Calculated properties

At the HSE06 level, the PdNiCu2 (10-10) surface (R-3m, rhombohedral) (d_slab = 6.0 Å) shows a theoretical E_g of 0.00 eV.

According to r2SCAN, a film, in (110) orientation, of CaScAu4 (thickness ≈ 10 Å) has a theoretical E_g of 0.00 eV.

According to N12-SX, the (010) surface of Ga2AlP2Sb (Cm) (8.0 Å film) has a theoretical E_g of 1.73 eV.

At the HSE12 level, Ba2Ag2SeTeF2 (P4mm, tetragonal) shows a theoretical E_g of 2.52 eV.

At the B3PW91 level, SnGe2SSe5 (Cm, monoclinic) shows a theoretical E_g of 1.29 eV.

According to PBEsol, Pd4AgO8 (C2/m, monoclinic) has a theoretical E_g of 0.00 eV.

At the HSE06 level, the Pd2Te3 (10-10) surface (P-3m1, trigonal) (d_slab = 14.2 Å) shows a theoretical E_g of 0.00 eV.

According to HSE06+D3, AgNCS (P2_1/m, monoclinic) has a theoretical E_g of 3.19 eV. When AgNCS (C2/c) is measured, the band gap is 3.4 eV (powder, nanostructure, diffuse reflectance).

At the HISS level, the CaZnAs (0 1 0) surface (C2/m, monoclinic) (d_slab = 12.6 Å) shows a theoretical E_g of 1.04 eV.

At the PBEsol+D3(BJ) level, a 2D slab of InGaS3 (Cmc2_1, orthorhombic) (number of layers: 1) shows a theoretical E_g of 2.16 eV. In experiments on bulk InGaS3 (P61), the band gap is 2.73 eV (imaging spectroscopic ellipsometry).

According to HISS, the (11-20) surface of Cd5S2Se3 (R3m) (6.3 Å film) has a theoretical E_g of 2.83 eV.

At the r²SCAN+SOC level, the Sc5As4Se (0 1 0) surface (Immm, orthorhombic) (d_slab = 8.1 Å) shows a theoretical E_g of 0.00 eV.

At the r²SCAN+D3(BJ) level, a 2D slab of PtNiS4 (P2/m, monoclinic) (number of layers: 1) shows a theoretical E_g of 0.83 eV.

At the WC level, SrBiBS4 (C2/m, monoclinic) shows a theoretical E_g of 1.73 eV.

At the r²SCAN+D3(BJ) level, ZrSnSe4 (Cmc2_1, orthorhombic) shows a theoretical E_g of 0.71 eV.

At the HSE06 level, the NaBi2NbO6 (0 1 0) surface (P2_1/c, monoclinic) (d_slab = 9.1 Å) shows a theoretical E_g of 3.30 eV.

At the PBEsol level, In2Ga3As3Sb2 (Cm, monoclinic) shows a theoretical E_g of 0.00 eV.

At the r2SCAN level, the ordered Mg0.2Cd0.8O (0 0 1) surface (I4/m, tetragonal) (d_slab = 4.6 Å) shows a theoretical E_g of 0.91 eV.

According to HSE06, thortveitite-type Sc2Ge2O7 (C2/m, monoclinic) has a theoretical E_g of 6.36 eV.

At the HSE06 level, the CaAu2GaGe (1 0 0) surface (P4/nmm, tetragonal) (d_slab = 8.6 Å) shows a theoretical E_g of 0.00 eV.

According to HSEsol, Ta8Rh (I4/mmm, tetragonal) has a theoretical E_g of 0.00 eV.

According to HSE06, the (0001) surface of Ni3In (P63/mmc) (4.2 Å film) has a theoretical E_g of 0.00 eV. In experiments on bulk Ni3In (P63/mmc), the band gap is 0 eV (a metal, no gap).

At the HSE03 level, the ordered Cd0.2Zn0.8O (1 0 0) surface (I-4, tetragonal) (d_slab = 14.7 Å) shows a theoretical E_g of 1.88 eV.

At the WC level, the (010) surface of Pd4Au3Sn2 (C2/m) (8.3 Å film) shows a theoretical E_g of 0.00 eV.